Crystal	Symmetry	Case	Functional	Remark	Result	experiment
CoFe7N2	I4/mmm, no. 139	-	PBEsol+DMFT	-	largest lasting moment of a d shell in the paramagnet 2.752 μB; largest instantaneous moment of a d shell 2.906 μB	-
CHf2N2Zr	I4/mmm, no. 139	-	r2SCAN	-	energy of formation -1.7 eV/atom	-
Ga2InLaPd	I-4m2, no. 119	-	LDA	-	volume 20 Å³/atom	-
chalcopyrite AgFeSe2	I-42d	-	HSEsol	-	volume 24 Å³/atom	-
C3HfMoTa	Imm2, no. 44	-	PET-OMAD-S (machine-learned potential)	-	bulk modulus 285 GPa	-
YLuAl2O6	R-3	on the lattice of YScAl2O6	r2SCAN+rVV10	-	calculated smallest direct gap 5.183 eV	-
BiPb2Sr	P4/mmm, no. 123	-1.6% biaxial strain parallel to (110)	PBEsol	without LO-TO splitting	top optical phonon 135 cm-1	-
ordered Zr0.75Ti0.25Se0.5Te1.5	P2/m, no. 10	-	HSE06+D3(BJ)	-	density of states within about 0.4 eV of the Fermi level 0.222 states/eV per atom	-
ordered Sc0.5In0.25Al0.25N	P4mm, no. 99	-	PET-MAD-S 1.6 (machine-learned potential)	-	volume 11 Å³/atom	-
ordered K0.5Na0.5CaBr3	R3, no. 146	-	MACE-MPA-0+D3(BJ) (machine-learned potential)	-	elastic constant C44 10.78 GPa; Poisson's ratio (Hill average) 0.328; longitudinal speed of sound in a polycrystal 3.236 km/s; transverse speed of sound in a polycrystal 1.637 km/s; elastic Debye temperature 171.0 K	-
AgCu2SbTe4	I-42m, no. 121	+0.75% biaxial strain parallel to (110)	HSE06	doubtful	calculated smallest direct gap 0.303 eV	-
HSbS2	C2/m	+0.8% biaxial strain in the (010) plane	PBEsol+D3(BJ)	-	volume 19 Å³/atom	-
ordered In0.5Al0.25Ga0.25P0.75As0.25	Cm, no. 8	-	r2SCAN	-	calculated band gap 1.4 eV	-
Au7Zn	Fm-3m, no. 225	-	LDA	-	calculated band gap 0.0 eV	-
N5Ta3	Cmcm, no. 63	-	r2SCAN	-	volume 13 Å³/atom	volume 12.82 Å³/atom (diffraction)
Al7P4Sb3	R3, no. 146	-	r2SCAN	-	calculated band gap 1.6 eV	-